Simulation summary

MgSnN2 in P3m1 by B3LYP -> theoretical smallest direct gap 1.143 eV [measured: MgSnN2 (alloy, Fm-3m): band gap 2.3 eV]